DFT results

PBE+U run on Mn5Na8O10 (Cm) finished: largest on-site spin moment = 3.520 μ_B
rigid-ion Morse (force field) run on MgZnSnO4 (Imma), +2% biaxial strain in the (001) plane finished: ΔE vs. the undeformed cell = 5.265 meV atom⁻¹, average in-plane stress (σxx + σyy)/2 (tensile > 0) = 3.611 GPa
DFT (PBE) run on AgCo2Pd (P-6m2), -1.6% uniaxial strain along [1-100] finished: average DOS within approximately ±0.4 eV of the Fermi level = 1.112 states/eV per atom, spin polarization near the Fermi level = -72.94 %, largest on-site spin moment = 1.930 μ_B, ΔE vs. the undeformed cell = 2.123 meV atom⁻¹, uniaxial stress (+ tensile, − compressive) = -3.030 GPa
DFT (PBEsol) run on WTe2, sheet finished: conduction band minimum below the vacuum level = 3.57 eV
GW (G₀W₀@PBEsol) run on Al2As3Ga2P (P-4m2) finished: computed smallest direct gap = 1.758 eV
DFT (PBE) run on Br2Ca, 2D sheet, on the lattice of PbBr2 finished: VBM depth below vacuum = 7.42 eV
EAM (force field) run on L12-ordered Fe3Pt finished: GH = 36.02 GPa, VRH Young's modulus = 100.5 GPa, c11 = 170.1 GPa, c12 = 153.4 GPa, c44 = 84.19 GPa, isotropic Poisson ratio (VRH) = 0.395
DFT (PBEsol) run on BaHf2O6Pb (P4/mmm) (remark: doubtful) finished: direction-averaged hole mass mh (harmonic mean) = 1.600 m0
DFT-LDA run on N3Sc2Y (Cmcm), -1.5% uniaxial strain along [010] finished: direction-averaged hole mass mh (harmonic mean) = 0.336 m0
DFT-LDA run on Pd2SSeTe2 (P3m1), P3m1 order with 25% unlike pairs finished: average DOS within approximately ±0.4 eV of the Fermi level = 0.451 states/eV per atom, relative energy taking the P3m1 atomic ordering with 50% unlike-species pairs as zero = 29.28 meV atom⁻¹
DFT (PBE) run on C2SiTi (P63mc) (remark: doubtful) finished: direction-averaged hole mass mh (harmonic mean) = 1.625 m0
DFT (PBEsol) run on Cd2HgS4Zn (P3m1), P3m1 order with 30% unlike pairs finished: formation energy from the elements = -0.54 eV per atom
DFT (PBE) run on IrMoO5 (Amm2), -1.5% biaxial strain in the (001) plane finished: maximum first-shell bond length around oxygen = 2.099 Å, lattice strain Δd/d0 of the (001) planes = 0.641 %
SevenNet-0 (machine-learned potential) run on Hf2KO6Sc (P4/mmm) (remark: without LO-TO splitting) finished: highest optical phonon frequency at Γ = 826 cm-1
PET-OMAD-S (machine-learned potential) run on ZrN (P63/mmc), +3% biaxial strain in the (0001) plane finished: lowest optical phonon frequency at Γ (imaginary shown as negative) = 159.1 cm-1
DFT (PBEsol) run on ordered SnS1.8Se0.2, 2D sheet, +2% biaxial strain in its plane finished: direction-averaged hole mass mh (harmonic mean) = 0.450 m0, ΔE vs. the undeformed cell = 8.120 meV atom⁻¹, mean normal membrane stress (tension positive) = 1.653 N/m
rev-vdW-DF2 run on BN (Fmm2) finished: cell length a = 2.514 Å, b-axis lattice constant = 6.597 Å, c-axis lattice parameter = 4.348 Å, ρ = 2.286 g/cm³, avg. NN distance rNN = 1.450 Å [expt.: BN (phase not stated): density 2.27 g/cm³ (theoretical full density, non-cubic form)]
DFT (PBE) run on CoFeNi (P2/m), -1.6% uniaxial strain along [001] finished: average DOS within approximately ±0.2 eV of the Fermi level = 0.816 states/eV per atom, spin polarization near the Fermi level = -62.14 %, largest on-site spin moment = 2.638 μ_B, ΔE vs. the undeformed cell = 2.989 meV atom⁻¹, uniaxial stress (+ tensile, − compressive) = -5.279 GPa
DFT (PBEsol) run on NaCl-type AgF finished: V/N = 14.5 Å³ per atom [expt.: volume 14.89 Å³/atom (diffraction)]
DFT-LDA run on ordered MoSe1.5Te0.5 (P3m1), +2.4% uniaxial strain along [11-20] finished: computed smallest direct gap = 1.009 eV [expt.: MoSe1.5Te0.5 (alloy, P63/mmc): optical gap 1.42 eV (1 layer, photoluminescence peak)]
WC run on Nb2P3Ta (Immm) finished: average DOS within approximately ±0.2 eV of the Fermi level = 0.681 states/eV per atom
DFT (PBEsol) run on AsMg2O5 (Pnnm), -2% uniaxial strain along [010] finished: ΔE vs. the undeformed cell = 1.414 meV atom⁻¹, uniaxial stress (+ tensile, − compressive) = -1.456 GPa
RPBE run on Cu3IrZr4 (P4/mmm) finished: average DOS within approximately ±0.2 eV of the Fermi level = 1.039 states/eV per atom
PET-OMat-S+D3(BJ) (machine-learned potential) run on B3GaN3P (Pmm2) finished: formation energy from the elements = -0.40 eV per atom